Computed values

[MACE-MPA-0 (machine-learned potential)] beta-tin Si (space group I4₁/amd), +3% uniaxial strain along [110] (remark: without LO-TO splitting): highest-frequency Γ mode without LO–TO splitting = 241 1/cm; vs measured: unstrained Si (Fd-3m): highest zone-centre phonon 520.9 cm⁻¹ (Raman)
[TPSS] Ta2W3N5 (space group P-6m2), +2.4% biaxial strain in the (0001) plane: DOS within ~0.2 eV of EF = 0.400 states/eV per atom
[LAK] ilmenite TiFeO₃: net magnetic moment μ = 0.8 μ_B/atom
[HSE06@PBE] GaAl₂N₃ (gallium aluminum nitride) (space group P3̄m1), +3.6% biaxial strain in the (10-10) plane: calculated band gap = 3.2 eV; vs measured: GaAl2N3 (alloy, P63mc): band gap 4.87 eV (film, optical transmittance and reflectance)
[PBEsol] intermetallic Ti₂Ga (space group P6₃/mmc), -1% uniaxial strain along [11-20]: average volume per atom = 16 A^3/atom; vs measured: unstrained Ti2Ga (P63/mmc): volume 16.15 Å³/atom (diffraction)
[GFN1-xTB (tight binding)] GeSi₂ (space group C2/m), -1.5% biaxial strain in the (001) plane: calculated direct gap Eg,dir = 0.368 eV
[SevenNet-l3i5 (machine-learned potential)] Pt₁₀In₂CSe (space group Pmmm): ΔEf = 0.0 eV atom⁻¹
[LDA] RuNiGe4 (space group R-3m): DOS within ~0.2 eV of EF = 0.504 states/eV per atom
[r2SCAN] HgMgSeTe (space group P4/mmm) (remark: doubtful: it includes the strain energy of another functional's geometry): ΔEf = -0.6 eV atom⁻¹
[r2SCAN+rVV10] Ga₅SbSe₂Te₇ (space group P3m1): calculated band gap = 0.0 eV
[PET-OMat-S (machine-learned potential)] intermetallic Ta₆PtAl (space group P4̄m2): ΔEf = -0.3 eV atom⁻¹
[PBE] GeSiN₂O (space group P2₁), +2% biaxial strain in the (100) plane, other dimensions held: strain energy = 8.304 meV per atom, avg. in-plane stress (+ = tension) = 5.243 GPa